Compound; Space group; Case; Method; Result; experiment
tetragonal Zn3S2Te; I-4m2; -4.5% isotropic strain within the (001) plane; Stillinger-Weber (force field); volume 22 Å³/atom; -
ZnSiO3; R32; -; PBEsol; mean electron mass 0.32 m_e; -
ZrPtSe4; P2/m; -; r2SCAN+D3(BJ); volume 23 Å³/atom; -
trigonal GeBi2Sb2Te7; P-3m1; -; LDA; volume 31 Å³/atom; -
AgInH2O2; Amm2; -; rev-vdW-DF2; "density 6.078 g/cm³; mean distance to the nearest neighbour 1.431 Å; lattice constant a 3.375 Å; lattice constant b 3.946 Å; lattice constant c 10.53 Å; mean distance from the Ag site to its first shell of neighbours 2.554 Å"; -
monoclinic BiScAl2O6; P21/c; lattice parameters set to LuScAl2O6 values; PBEsol; hole mass (harmonic mean over directions) 1.033 m_e; -
monoclinic LuGa2AlO6; Cm; -; PBEsol+D3(BJ); energy of formation -2.7 eV/atom; -
tetragonal CdCl2; P-4m2; -; PBE+D3; calculated band gap 3.0 eV; CdCl2 (R-3m): band gap 6.4 eV (single crystal, near-normal-incidence reflectance)